Computed values

Task: estimate the PBEsol result for orthorhombic zirconium titanium niobium nitride (ZrTiNbN<sub>3</sub>) [Imm2, no. 44] (biaxially strained by -2.4% in the (001) plane).
Answer: average volume per atom 10.3 Å³/atom

Task: estimate the LDA result for delafossite CuInO2 [R-3m].
Answer: enthalpy of formation -1.35 eV/atom

Q: What does r2SCAN give for orthorhombic tungsten molybdenum silicide (W<sub>2</sub>MoSi<sub>6</sub>) [C222, no. 21] (remark: without LO-TO splitting)?
A: The highest phonon wavenumber at q = 0 (without LO–TO splitting) is 424 1/cm.

Task: estimate the PBE result for orthorhombic strontium tin oxide (SrSnO<sub>3</sub>) [Imma, no. 74].
Answer: average volume per atom 13.8 Å³/atom
In the lab, SrSnO3 (Pnma) shows a volume of 13.07 Å³/atom (diffraction).

Task: estimate the PBE result for 3C-GeC (biaxially strained by +1% in the (001) plane).
Answer: elastic strain energy 2.530 meV per atom and mean in-plane stress σ<sub>∥</sub> (positive = tensile) 3.344 GPa

Task: estimate the r2SCAN result for trigonal ordered Ta<sub>0.75</sub>Nb<sub>0.25</sub>Ni<sub>2</sub> [P3m1, no. 156] (shear strain of +1.5% between the [0001] and [1-100] directions).
Answer: mean distance to the closest neighbouring atom 2.477 angstrom, shortest bond length from Ni to its first coordination sphere 2.349 angstrom and largest Ni–ligand distance in the first coordination shell 2.408 angstrom

Task: estimate the SevenNet-l3i5 (machine-learned potential) result for rhombohedral niobium vanadium arsenide (Nb<sub>3</sub>V<sub>3</sub>As<sub>2</sub>) [R32, no. 155].
Answer: Hill-averaged shear modulus G<sub>H</sub> 81.36 GPa, Young's modulus E in the Hill approximation 216.4 GPa, elastic stiffness coefficient c<sub>11</sub> 317.8 GPa, elastic stiffness coefficient c<sub>12</sub> 158.1 GPa, elastic stiffness coefficient c<sub>13</sub> 163.5 GPa and elastic stiffness coefficient c<sub>33</sub> 300.8 GPa

Q: What does PBE give for orthorhombic ordered Ta<sub>0.5</sub>Nb<sub>0.5</sub>N [Pmm2, no. 25]?
A: The average volume per atom is 10.9 Å³/atom.

Q: What does LDA give for cubic Ir-Co compound IrCo<sub>3</sub> [Pm-3m, no. 221]?
A: The net magnetization is 0.62 μB per atom.

Task: estimate the PBE result for Ag3Cd [P63/mmc] (-1% uniaxial strain along [11-20]).
Answer: density of states N(E) averaged over approximately E<sub>F</sub> ± 0.2 eV 0.224 states/eV per atom

Task: estimate the PBEsol result for W2PtGa5 [P4/mmm].
Answer: average volume per atom 15.1 Å³/atom

Q: What does rev-vdW-DF2 give for GaB5N3P3 [P-6m2]?
A: The reciprocal of the direction-averaged inverse hole effective mass is 0.189 mₑ.

Q: What does HSE06@PBE give for monoclinic lead zinc oxide (Pb<sub>2</sub>ZnO<sub>3</sub>) [C2/m, no. 12]?
A: The computed band gap is 3.06 eV.

Q: What does GFN1-xTB (tight binding) give for trigonal PbSi<sub>3</sub>C<sub>4</sub> [P3m1, no. 156]?
A: The elastic stiffness coefficient c<sub>13</sub> is 72.45 GPa, the elastic stiffness coefficient c<sub>33</sub> is 390.9 GPa and the elastic stiffness coefficient c<sub>44</sub> is 85.14 GPa.

Q: What does SCAN give for tetragonal Mn-Fe-Pt compound MnFePt<sub>6</sub> [P4/mmm, no. 123] (remark: doubtful: it includes the strain energy of another functional's geometry)?
A: The enthalpy of formation is -0.49 eV/atom.

Task: estimate the PBE+U result for orthorhombic sodium lithium iron oxide (NaLiFeO<sub>2</sub>) [Cmc2<sub>1</sub>, no. 36].
Answer: cell parameter a 2.898 angstrom, lattice parameter b 10.16 angstrom and c-axis lattice parameter 8.543 angstrom

Q: What does HSE06@PBE give for tetragonal hafnium tin oxide (HfSnO<sub>4</sub>) [I4<sub>1</sub>/a, no. 88]?
A: The computed band gap is 4.85 eV.

Q: What does PBE give for NaLaZr2O6 [Pmm2]?
A: The average volume per atom is 14.4 Å³/atom.

Task: estimate the PBE result for tetragonal ordered Sr<sub>0.5</sub>Ca<sub>0.5</sub>ZrO<sub>3</sub> [P4/mmm, no. 123].
Answer: average volume per atom 14.3 Å³/atom

Task: estimate the r2SCAN result for a free-standing 2D crystal of GeSb<sub>2</sub>Te<sub>4</sub> (remark: doubtful).
Answer: ionization potential 5.24 eV

Q: What does LDA give for cubic ordered Cd<sub>0.75</sub>Zn<sub>0.25</sub>S [P-43m, no. 215] (fixed Cd<sub>3</sub>ZnSe<sub>4</sub> cell)?
A: The incompressibility is 37 GPa.

Q: What does PBE+U give for cubic Eu-Co-Sn compound Eu<sub>4</sub>CoSn<sub>12</sub> [Im-3m, no. 229]?
A: The enthalpy of formation is -0.38 eV/atom.

Q: What does PBEsol give for SnGe3Se4 [C2/m]?
A: The enthalpy of formation is -0.29 eV/atom.

Task: estimate the LDA result for InI [Pm-3m] (remark: doubtful: the gap is so narrow that the bands may be crossed or inverted).
Answer: computed band gap 0.14 eV